First-principles data

ZrTa2C3 (#164), neutral point defect H_{i}, 24-atom cell, from the pure elements by GGA-PBE (remark: doubtful: it includes the strain energy of another functional's geometry) => E_f 1.6 eV
TaVSi4 (#22) by GGA-PBE => lattice parameter a 4.680 Å, unit-cell edge length b 8.301 Å, c-axis length 8.572 Å, mass density 6.865 g/cm³, average nearest-neighbour interatomic distance 2.517 Å, mean separation ⟨d⟩ between tantalum and its 10 closest neighbors 2.670 Å
MoCo3 (Pm-3m) by GGA-PBEsol => magnetic moment per atom 0.1 μB/atom
Au2CuSn3 (P-3m1) by vdW-DF-cx => average DOS within approximately ±0.4 eV of the Fermi level 0.329 states/eV per atom
In2PAs (R3m), (11-20) surface, 6.4 Å film by PBE+D3(BJ) => calculated minimum direct energy gap 0.909 eV
chalcopyrite silver gallium telluride, point defect Hg_{Ga}, 25% Hg by r²SCAN => lattice parameter a 6.353 Å, c-axis length 12.39 Å, average nearest-neighbor distance at the 4-coordinate dopant site 2.809 Å, per-atom volume change ΔV/V0 1.962 %
TaC (P63mc), P substituting for Ta (site 2 of 2), 1 in 16 by LAK => average DOS within approximately ±0.4 eV of the Fermi level 0.300 states/eV per atom
Ir5Sn7 (#107) by GGA-PBE => lattice parameter a 8.665 Å, c-axis length 6.556 Å
Mo (molybdenum) (#229), (111) surface, 10.0 Å film by spline MEAM (force field) => surface energy σ 3.2 J/m2 [observed: Mo (Im-3m): mean surface energy 2.6 J/m²]
Hg2ZnS2Se(11-20) surface (#156), 8.3 Å film by MACE-MPA-0 (machine-learned potential) => surface energy σ 0.1 J/m2
WSeS (P-6m2) by HSE06@PBE => calculated largest gap near EF 1.023 eV, calculated energy of the lowest unoccupied state relative to the highest occupied state 1.023 eV [observed: WSeS (P3m1): optical gap 1.89 eV (film, 1 layer, 4 K, reflectance contrast and photoluminescence)]
MgZnGeO4 (Imma), Au substituting for Zn, 1 in 4 by GGA-PBE => energy of substitution 4.7 eV
Bi3AsSb4Se6Te6 (#6) by PBE+D3(BJ) => atomic volume 29 Å3/atom
Pb2SnS2Se (#156) by r²SCAN (remark: doubtful: it includes the strain energy of another functional's geometry) => ΔHf -0.6 eV/atom
Nb2Cr2CN(010) surface (#11), 9.1 Å film by r2SCAN+rVV10 (remark: doubtful: it includes the strain energy of another functional's geometry) => surface energy σ 3.6 J/m2
CoNi2Si6 (P-3m1), (11-20) surface, 7.5 Å film by GGA-PBEsol => electron work function 4.9 eV
Sb2Se2Te (#160), neutral point defect Sb_{Te}, under +2% of biaxial strain in the (0001) plane, 35-atom cell, from the pure elements by PBE+D3(BJ) => E_f 0.7 eV
ferroelectric LiTaO3 (R3c), (11-20) surface, 10.3 Å film by rVV10 => VBM depth below vacuum 6.9 eV
NbWS4 (#12), 2D sheet, 2 layers by PBE+D3(BJ) => average nearest-neighbour interatomic distance 2.419 Å, vertical distance between the top and bottom atoms 9.148 Å, mean interlayer d-spacing 5.992 Å
orthorhombic dicobalt phosphide(001) surface, 6.5 Å film by GGA-PBEsol => surface energy σ 2.3 J/m2
TiW6(110) surface (#12), 8.6 Å film by r²SCAN (remark: doubtful: it includes the strain energy of another functional's geometry) => surface energy σ 3.7 J/m2
Sn3PtSe2S6 (#166) by r²SCAN (remark: doubtful: it includes the strain energy of another functional's geometry) => ΔHf -0.5 eV/atom
CdI2-type palladium ditelluride by GGA-PBE (remark: doubtful) => avg. Fermi velocity vF 6.310 10⁵ m/s
CuInSTe (#160), point defect Pt_{Cu}, 1 in 7 by r²SCAN => lattice parameter a 4.201 Å, c-axis length 20.50 Å, average nearest-neighbor distance at the 4-coordinate dopant site 2.524 Å, per-atom volume change ΔV/V0 0.791 %